Computed values

Task: estimate the r2SCAN+D3(BJ) result for 3R-GaSe.
Answer: V/N 24.5 Å^3/atom
Experimentally, GaSe (P63/mmc) has a volume of 24.13 Å³/atom (diffraction).

Q: What does r2SCAN+rVV10 give for ordered PbS0.5Te0.5 (space group No. 166)?
A: The calculated lowest direct band-gap energy E_dir is 0.753 eV.

Q: What does MACE-MPA-0 (machine-learned potential) give for ordered La5Mg0.5Cd0.5 (space group No. 139)?
A: The Hill shear modulus is 18.54 GPa, the modulus of elasticity (Hill average) is 45.51 GPa, the stiffness matrix element C11 is 48.89 GPa, the stiffness matrix element C12 is 11.61 GPa, the stiffness matrix element C13 is 22.40 GPa and the stiffness matrix element C33 is 39.53 GPa.

Q: What does SCAN give for TaHfMoRh (space group P4mm) (remark: doubtful)?
A: The mean Fermi velocity ⟨v_F⟩ is 3.458 10⁵ m/s.

Q: What does PET-OMat-S (machine-learned potential) give for Sc2AsTe (space group No. 194)?
A: The V/N is 23.0 Å^3/atom.

Task: estimate the DFT-r2SCAN result for Mo3Ru (space group No. 10).
Answer: avg. NN distance at the Ru site (14 neighbors) 2.874 Å

Task: estimate the WC result for Hf3Ag2AuZn6 (space group No. 71) (remark: doubtful: it includes the strain energy of another functional's geometry).
Answer: energy of mixing ΔE_mix (reference states: HfAgZn2 and HfAuZn2, both in space group Fm-3m) -0.347 meV/atom

Q: What does SevenNet-0 (machine-learned potential) give for CdNiC2O6 (space group No. 148) ((0001) plane strained biaxially by -2%)?
A: The lowest q = 0 optical phonon frequency ν_opt (minus sign if imaginary) is 114.7 cm⁻¹.

Q: What does DFT-HSE06 give for Ba2CdIn2O6 (space group C2/m)?
A: The effective mass of electrons is 0.38 m_e.

Q: What does DFT-PBEsol give for ScZrRuRh (space group No. 99)?
A: The polycrystalline Poisson's ratio ν (Hill average) is 0.320, the longitudinal sound velocity v_l (polycrystalline) is 5.557 km/s, the transverse elastic wave velocity in the polycrystal is 2.861 km/s and the Debye characteristic temperature from elastic data is 374.0 K.

Q: What does PET-MAD-S 1.6 (machine-learned potential) give for HfNbSi4C6 (space group No. 8)?
A: The lowest q = 0 optical phonon frequency ν_opt (minus sign if imaginary) is 134.6 cm⁻¹.

Q: What does DFT-r2SCAN give for Ca2Mg3Pd2 (space group C2/m) (-1% biaxial strain in the (001) plane) (remark: without LO-TO splitting)?
A: The highest phonon wavenumber at q = 0 (without LO–TO splitting) is 270 cm⁻¹.